Q: What does DFT-r2SCAN give for the (102) surface of AgCd2InSe4 in I-42m?
A: The surface energy is 0.38 J/m².

Task: estimate the PET-MAD result for the (1 0 0) face of inverse perovskite Ti₃InN.
Answer: adsorption energy of whole H2O by a learned potential, which relaxed the structures -0.73 eV

Task: estimate the DFT-r2SCAN result for Hf5N2 in C2/c.
Answer: energy of formation -1.16 eV per atom

Q: What does band alignment in G0W0 (on r2SCAN's bands) give for the (0 1 0) face of monoclinic NH₄BAsO₄F in Cc (remark: a learned potential puts a cut that couldn't be used 0.08 J/m² lower)?
A: The ionisation energy by G0W0 is 9.95 eV and the electron affinity by G0W0 at the most stable face is 1.43 eV.

Q: What does DFT-r2SCAN give for tetragonal Sr₈ZrTi₇O₂₄ in I4mm?
A: The density is 5.12 g/cm³, the energy above competing phases is 12 meV/atom and the cohesive energy is 6.48 eV/atom.

Q: What does r2SCAN+rVV10 give for the (20-21) surface of Zr2InN in P63/mmc?
A: The surface energy is 1.81 J/m².

Q: What does DFT-r2SCAN give for trigonal ZnAlON in P3m1?
A: The volume is 11.0 Å³ per atom.

Q: What does DFT-HSE06 give for tetragonal ordered Cd₀.₂₅Zn₀.₇₅S in I4̄2m?
A: The computed band gap is 2.99 eV.
Measurements on Cd0.25Zn0.75S (alloy, P63mc) find a band gap of 3.2 eV (film, optical absorption).